orthorhombic TiPd martensite, +4.5% strain applied along the [010] axis by DFT-r2SCAN (remark: without LO-TO splitting) -> highest zone-center phonon 230 cm⁻¹
niobium tin sulfide (NbSnS$_4$) (P2/m), -2.25% strain applied along the [010] axis by PBE+D3(BJ) -> computed band gap 0.00 eV
Pd$_2$Se$_3$S (P2$_1$), (001)-plane biaxial strain: -1.5% by rev-vdW-DF2 -> computed band gap 0.00 eV
sodium magnesium arsenide (NaMgAs) (P4/nmm), (001)-plane biaxial strain: -1.2% by PBE+D3(BJ) (remark: without LO-TO splitting) -> highest zone-center phonon 339 cm⁻¹
Ga$_3$PAs$_2$ (Imm2), lattice parameters set to In$_3$PAs$_2$ values by DFT-PBE -> lowest optical phonon at the zone centre (negative if imaginary) 78.89 cm⁻¹
RuCuAl4 (P4/nmm) by DFT-r2SCAN -> density of states within about 0.4 eV of the Fermi level 0.386 states/eV per atom
tin zirconium tungsten telluride (SnZr$_2$WTe$_8$) (P3m1) by rev-vdW-DF2 -> density 7.164 g/cm³, mean distance to the nearest neighbour 2.880 Å, lattice constant a 3.899 Å, lattice constant c 26.51 Å, mean distance from the Te site to its 3 nearest neighbours 2.882 Å
indium aluminum phosphide (In$_2$AlP$_3$) (I$\bar{4}$m2) by DFT-PBE -> shear modulus (Hill average) 35.76 GPa, Young's modulus (Hill average) 91.06 GPa, elastic constant C11 122.8 GPa, elastic constant C12 28.04 GPa, elastic constant C13 50.86 GPa
scandium nickel telluride (Sc$_6$NiTe$_2$) (P$\bar{6}$2m), -2.4% strain applied along the [11$\bar{2}$0] axis by revPBE -> density of states within about 0.2 eV of the Fermi level 1.149 states/eV per atom
sodium iron fluoride (NaFeF$_3$) (Cmcm) by PBE+U -> volume 12.4 Å³ per atom; vs observed: volume 11.95 Å³/atom (300 K, diffraction)
δ′-NbN by DFT-PBE -> density of states within about 0.2 eV of the Fermi level 0.198 states/eV per atom, mean Fermi velocity 4.734 10⁵ m/s
Ru$_3$Pt intermetallic (Pm$\bar{3}$m), lattice parameters set to Fe$_3$Pt values by DFT-PBEsol -> bulk modulus 548 GPa